monoclinic V4Pd2C3 [C2/m], (001) slab by learned potential, on a structure that it relaxed and DFT didn't → MLIP adsorption energy of CO at the MLIP-relaxed geometry, without DFT relaxation -1.89 eV
AlB2-type TaB2 [P6/mmm], compare: mixture by DFT (LDA) → V_0 (LDA) 8.85 A^3/atom, E_f (LDA) -0.719 eV per atom [experiment: volume 8.90 Å³/atom (diffraction), formation enthalpy -209.3 kJ/mol (hexagonal)]
rhombohedral Bi3InTe6 [R3m] by r2SCAN+rVV10 → density ρ 7.31 g/cc, E_hull (compound itself excluded from the hull) 12 meV per atom, atomization energy per atom 2.80 eV per atom
trigonal Sr7CuIr16O48 [P31m] by DFT-r2SCAN → V/N 14.0 A^3/atom
Cd2TeS [Pna21] by DFT-r2SCAN → V/N 29.9 A^3/atom
hexagonal ScHfRe3Al [P63mc] by DFT-PBEsol → V/N 16.6 A^3/atom
Ba2VF6 [P21/c] by r2SCAN+U → modulus of elasticity in shear 18 GPa, Young's modulus 46 GPa
orthorhombic Nb11FeSi24 [C222] by DFT-r2SCAN → modulus of elasticity in shear 144 GPa, Young's modulus 339 GPa
Ge2MoN4 [P21/m] by DFT-r2SCAN → formation energy -0.07 eV per atom
monoclinic CsKAgNbS4 [C2/c] by DFT-r2SCAN (remark: or more) → hole effective mass in the heaviest direction 50 mₑ
orthorhombic GeSi2 [C2221] by r2SCAN+rVV10 → magnetic moment per atom 0.00 Bohr magnetons per atom
trigonal Ba13Au14Bi14 [P-3], compare: mixture by DFT-PBEsol → GGA-PBEsol atomic volume 32.48 A^3/atom, formation energy calculated with the PBEsol functional -0.736 eV per atom